Calculated properties

| formula | symmetry | case | theory | remark | theoretical band gap E$_g$ [eV] | lab value |
|---|---|---|---|---|---|---|
| Mg$_2$HgCd$_2$S$_5$ | I$\bar{4}$m2 | P = 1.5 GPa | HSE | - | 2.2 | - |
| GaTaSe$_4$ | P2/c | constrained to the InTaSe$_4$ lattice | HSE | - | 0.8 | - |
| BeO | F$\bar{4}$3m | +1.5% isotropic strain within the (001) plane | DD-r²SCANH | - | 10.3 | unstrained BeO (wurtzite, P63mc): band gap 10.6 eV |
| face-centered cubic Ir | - | - | HISS | - | 0.0 | band gap 0 eV (a metal, no gap) |
| NiGaO$_3$ | P6$_3$/mmc | +1% isotropic strain within the (11$\bar{2}$0) plane | HSE | doubtful | 1.8 | - |
| PbCd$_3$Se$_4$ | I$\bar{4}$2m | - | DFT-LDA | - | 1.1 | - |
| CaPt$_3$B | P4mm | constrained to the LaPt$_3$B lattice | r²SCAN+D3(BJ)-ATM | - | 0.0 | - |
| KCdClBr$_2$ | P2$_1$/m | - | HSE | - | 4.3 | - |
| VCo$_3$S$_4$ | P$\bar{4}$3m | - | HSE | - | 0.0 | - |
| ZnO$_2$ | Pa$\bar{3}$ | -0.5% isotropic strain within the (110) plane | r²SCAN | - | 2.9 | ZnO2 (Pa-3): band gap 4.6 eV (nanostructure, optical absorption) |
| TiNbC2 | R3m | - | HSE12s+SOC | - | 0.0 | - |
| InAl$_3$P$_2$As$_2$ | Amm2 | +3.6% [100] uniaxial strain, lateral dimensions fixed | PBE0 | - | 2.8 | - |
| InPd | P6$_3$/mmc | - | HSE03 | - | 0.0 | InPd (B2, Pm-3m): band gap 0 eV (a metal, no gap) |
| Ti$_6$NbMo$_2$Ni$_3$ | Cmmm | - | HSE | - | 0.0 | - |
| ZrCu$_2$Pb$_2$ | I4/mmm | constrained to the ZrCu$_2$Ge$_2$ lattice | HSE | - | 0.0 | - |
| MgCd$_2$WO$_6$ | R3 | constrained to the MgZn$_2$WO$_6$ lattice | DFT-LDA | - | 2.5 | - |